In the lab, Pt (Fm-3m) shows a volume of 15.09 Å³/atom (diffraction). GFN1-xTB (tight binding) predicts that Pt (platinum) has a mean atomic volume of 17.3 Å³/atom.
Experimentally, Si3N4 (P63/m) has a volume of 10.42 Å³/atom (diffraction). PET-MAD-S 1.6 (machine-learned potential) predicts that willemite-II trisilicon tetranitride (#220) has a mean atomic volume of 9.6 Å³/atom.
DFT-PBEsol gives RuOS (#31) (+0.8% biaxial strain parallel to (001)) a mean atomic volume of 12.0 Å³/atom.
DFT-r2SCAN predicts that TaNb3Si2C6 (P3m1) has a mean atomic volume of 12.9 Å³/atom.
PET-OMat-S (machine-learned potential) gives ZnNiSi$_{2}$O$_{6}$ (#15) a mean atomic volume of 11.3 Å³/atom.
When YNbO4 (C2/c) is measured, the volume is 12.36 Å³/atom (diffraction). DFT-PBEsol predicts that fergusonite yttrium orthoniobate (#15) has a mean atomic volume of 12.1 Å³/atom.
DFT-PBEsol predicts that LiLuO2 (I41/amd) has a mean atomic volume of 11.5 Å³/atom.
DFT-PBEsol predicts that MgZn$_{4}$O$_{5}$ (#8) (+0.5% biaxial strain parallel to (100)) has a mean atomic volume of 11.9 Å³/atom.
Experiment gives NbRu (Pm-3m) a volume of 16.14 Å³/atom (diffraction). PBE+rVV10L predicts that B2 NbRu (#221) has a mean atomic volume of 15.9 Å³/atom.
PET-OMat-S+D3(BJ) (machine-learned potential) gives Sn$_{5}$Ge$_{6}$Si$_{3}$ (#160) (-1% biaxial strain parallel to (0001)) a mean atomic volume of 26.1 Å³/atom.
PET-OMat-S (machine-learned potential) gives GaInN$_{2}$ (#123) a mean atomic volume of 11.6 Å³/atom.
When AlPO4 (P3121) at ambient pressure is measured, the volume is 12.89 Å³/atom (diffraction). DFT-PBE predicts that berlinite aluminum orthophosphate (at a pressure of 20 GPa) has a mean atomic volume of 9.9 Å³/atom.
DFT-PBEsol gives InBAsSb (#25) (-0.5% biaxial strain parallel to (001)) a mean atomic volume of 22.2 Å³/atom.
rigid-ion Morse (force field) predicts that Si$_{2}$GeO$_{6}$ (#21) (at a pressure of 5 GPa) has a mean atomic volume of 14.4 Å³/atom.
DFT-PBE predicts that Sc$_{2}$Co$_{3}$Ga$_{9}$ (#63) has a mean atomic volume of 15.1 Å³/atom.
MACE-MPA-0 (machine-learned potential) gives Ni$_{4}$TiGeO$_{8}$ (#216) (remark: not the ground state) a mean atomic volume of 10.5 Å³/atom.
PET-MAD-S 1.6 (machine-learned potential) gives Cd$_{2}$HgSeTe$_{2}$ (#156) (-0.75% biaxial strain parallel to (0001)) a mean atomic volume of 33.0 Å³/atom.
DFT-PBE gives HgPtBi (#129) (at a pressure of 1.5 GPa) a mean atomic volume of 22.2 Å³/atom.
DFT-PBEsol predicts that Ni$_{8}$Ge$_{3}$Si (#44) (at a pressure of 12 GPa) has a mean atomic volume of 10.7 Å³/atom.
MACE-MPA-0 (machine-learned potential) gives TiWGe (P-62m) (+1% biaxial strain in the (11-20) plane) a mean atomic volume of 16.0 Å³/atom.
Measurements on SrCl2 (Fm-3m) find a volume of 28.23 Å³/atom (diffraction). DFT-PBEsol gives SrCl$_{2}$ (strontium dichloride) (#141) a mean atomic volume of 36.4 Å³/atom.
rev-vdW-DF2 predicts that Sn$_{2}$Ge$_{2}$SSe$_{3}$ (#6) (+0.8% biaxial strain parallel to (001)) has a mean atomic volume of 25.1 Å³/atom.
rev-vdW-DF2 gives SnMoS3Se (P3m1) a mean atomic volume of 21.1 Å³/atom.
DFT-r2SCAN predicts that SnSi$_{3}$C$_{4}$ (#215) (ε_[111] = -1.2%, uniaxial) has a mean atomic volume of 11.5 Å³/atom.
SevenNet-0 (machine-learned potential) predicts that TaSi5C4Ge2 (P3m1) has a mean atomic volume of 13.7 Å³/atom.
In experiments on unstrained SrTiO3 (Pm-3m), the volume is 11.91 Å³/atom (diffraction). PET-MAD-S 1.6 (machine-learned potential) gives SrTiO$_{3}$ (strontium titanium oxide) (#38) (ε_[001] = -3%, uniaxial) a mean atomic volume of 11.7 Å³/atom.
PET-OMat-S (machine-learned potential) predicts that AgInSn$_{2}$ (#164) has a mean atomic volume of 27.4 Å³/atom.
In the lab, CsF (Fm-3m) shows a volume of 27.11 Å³/atom (diffraction). WC gives CsCl-type CsF (Pm-3m) a mean atomic volume of 22.9 Å³/atom.
In experiments on unstrained Cu (Fm-3m), the volume is 11.49 Å³/atom (180 K, diffraction). EAM (force field) predicts that Cu (copper) (+2% biaxial strain parallel to (001)) has a mean atomic volume of 11.9 Å³/atom.
DFT-PBEsol predicts that Sr2TiSnO6 (P4/mmm) (at 8 GPa) has a mean atomic volume of 12.1 Å³/atom.
DFT-PBEsol gives MgPbO$_{3}$ (#148) (at a pressure of 5 GPa) a mean atomic volume of 11.8 Å³/atom.
MACE-MPA-0 (machine-learned potential) predicts that MgCu$_{2}$SiO$_{4}$ (#164) (at a pressure of 6 GPa) has a mean atomic volume of 10.4 Å³/atom.